* PdNiCu$_{4}$ (space group #123): r2SCAN meta-GGA formation energy 0.0 eV/atom
* Ba$_{2}$Mg$_{2}$SiGe (space group #26): mBEEF formation energy -0.5 eV/atom
* Ba$_{3}$Mg$_{6}$Pt$_{3}$Ag$_{2}$Au (space group #42): MACE-MPA-0 (machine-learned potential) formation energy -0.6 eV/atom
* Hf$_{2}$ZrTiGe$_{4}$O$_{16}$ (space group #25): WC (remark: doubtful: it includes the strain energy of another functional's geometry) formation energy -2.5 eV/atom
* K$_{2}$AcBiTe$_{4}$ (space group #10): r2SCAN meta-GGA formation energy -1.2 eV/atom
* LaCrO₃ (lanthanum chromium oxide) (space group R3̄c): r2SCAN meta-GGA (remark: not the ground state) formation energy -3.2 eV/atom [lab value: LaCrO3 (Pnma): formation enthalpy = -1536 kJ/mol (298.15 K, from solid-state cell emf measured at 875-1175 K)]
* Ti$_{6}$CoSe$_{2}$ (space group #189): r2SCAN meta-GGA formation energy -0.7 eV/atom
* GaBNP (space group #12): MS1 (remark: doubtful: it includes the strain energy of another functional's geometry) formation energy -0.3 eV/atom